Calculated properties

ordered HgS0.25Te0.75 [P-43m], biaxially strained by +1.5% in the (001) plane; DFT (r2SCAN); V/N: 33.3 Å³/atom
Pb2Hg3S4Se [Imm2]; MACE-MPA-0 (machine-learned potential); V/N: 31.4 Å³/atom
Cd2Hg3S2Se3 [Cm]; N12; V/N: 27.6 Å³/atom
AgAlSe2 [P-4m2]; PET-MAD-S 1.6 (machine-learned potential); V/N: 24.5 Å³/atom [measured: AgAlSe2 (I-42d): volume 23.83 Å³/atom (diffraction)]
ordered Mg0.5Hg0.25Zn0.25S [Cm], biaxially strained by +1.5% in the (010) plane; DFT-PBEsol; V/N: 22.7 Å³/atom
Ca2LaPt2PdGa3 [Amm2]; DFT-PBEsol; V/N: 19.9 Å³/atom
Mn2FeNi9 [P-3m1]; DFT-PBEsol; V/N: 10.7 Å³/atom
PbGe3SSe3 [Cm], -1.5% strain applied along the [010] axis; DFT (r2SCAN); V/N: 24.8 Å³/atom
discandium carbide [P-3m1], biaxially strained by -2.25% in the (0001) plane; HSEsol; V/N: 16.9 Å³/atom
FePb2C6As6 [P-31m]; r2SCAN+rVV10; V/N: 20.7 Å³/atom
MnCo2Ge [Fm-3m], -3% biaxial strain in the (001) plane; hybrid DFT (HSE06); V/N: 11.4 Å³/atom
In5GaAs3Sb3 [Pmm2], biaxially strained by +1.5% in the (100) plane; DFT-PBEsol; V/N: 31.0 Å³/atom